Computed values

## cubic Mo4GaTe4Se4 (space group F-43m, #216), (001) biaxial strain, ε = +0.75%
HSE results
largest local spin magnetic moment μ_spin: 0.245 μ_B

## tetragonal MnN (space group I4/mmm, #139)
HSE12 results
largest local spin magnetic moment μ_spin: 3.651 μ_B
measured: MnN (θ, tetragonally distorted rocksalt, I4/mmm): ordered moment = 3.3 μB (for Mn, 298 K, neutron powder diffraction)

## orthorhombic La3FeO6 (space group Cmc2_1, #36)
GGA-PBEsol results
largest local spin magnetic moment μ_spin: 3.740 μ_B
median optical excitation energy: 7.476 eV

## tetragonal La3Cr2N6 (space group I4/mmm, #139), collinear AFM, moments changing sign from one (100) plane to the next
MS-PBEl results
remark: doubtful: a label or description may not fit the structure that was computed
largest local spin magnetic moment μ_spin: 1.495 μ_B

## NiWO4 (space group P2/c), +1.5% uniaxial strain along [010]
mBEEF results
largest local spin magnetic moment μ_spin: 1.684 μ_B
measured: unstrained NiWO4 (P2/c): ordered moment = 2.25 μB (single crystal, for Ni, single-crystal neutron diffraction)

## rhombohedral PbReF6 (space group R-3m, #166)
HSE results
largest local spin magnetic moment μ_spin: 1.792 μ_B

## NaCl-type NpBi
WC results
largest local spin magnetic moment μ_spin: 3.615 μ_B
measured: ordered moment = 2.48 μB (for Np, neutron diffraction)

## rhombohedral Mg2Mn2S3Se (space group R-3m, #166)
r²SCAN results
remark: not the ground state
largest local spin magnetic moment μ_spin: 4.474 μ_B

## rhombohedral SrBiFeNbO6 (space group R3, #146)
PBEsol+U results
largest local spin magnetic moment μ_spin: 3.789 μ_B

## monoclinic MnGeO3, FM state
HLE17 results
largest local spin magnetic moment μ_spin: 4.652 μ_B
measured: MnGeO3 (C2/c): ordered moment = 4.29 μB (for Mn, 4 K, neutron powder diffraction)

## tetragonal PbMn4Se2Te3 (space group I-4m2, #119)
AM05 results
largest local spin magnetic moment μ_spin: 4.756 μ_B

## cubic CrGa (space group Fd-3m, #227)
WC results
largest local spin magnetic moment μ_spin: 1.746 μ_B